Simulation summary

rutile TiO2 (P42/mnm)
functional: PBE
calculated energy band gap: 1.95 eV
experiment: band gap 3.0 eV (rutile, bulk)

NaLiSeS (No. 156)
functional: GW (G0W0@PBEsol)
calculated energy band gap: 1.71 eV

epsilon-InSe, ultrathin sheet, 3 layers thick
functional: HSE06@PBE
calculated energy band gap: 1.31 eV
experiment: InSe (P-6m2): optical gap 2.84 eV (film, 1 layer, 300 K, photoluminescence)

Li4AlTaO6 (No. 38)
functional: HSE06@PBE
calculated energy band gap: 5.11 eV

In2AlPAs2 (No. 8), (010) surface, film thickness 4.2 Å
functional: PBEsol+D3(BJ)
calculated energy band gap: 1.83 eV

ordered Hf0.5Zr0.5O2 (No. 59), (010) surface, film thickness 3.6 Å
functional: PBEsol
calculated energy band gap: 3.62 eV

Si3GeSn2 (No. 44), (100) surface, 8.2 Å layer with hydrogen surface passivation
functional: HSE06@PBE
calculated energy band gap: 1.51 eV

Bi2Sb2SeSTe4 (No. 8)
functional: PBEsol
calculated energy band gap: 0.18 eV

GdScO3 (No. 62)
functional: HSE06
calculated energy band gap: 6.07 eV

LiAg3Cl4 (No. 12), (100) surface, film thickness 12.8 Å
functional: HSE06@PBE
calculated energy band gap: 3.08 eV

Sc2Ga2YN5 (No. 119)
functional: PBEsol
calculated energy band gap: 1.88 eV

Ta3Nb3PN5 (C2)
functional: PBEsol
calculated energy band gap: 0.00 eV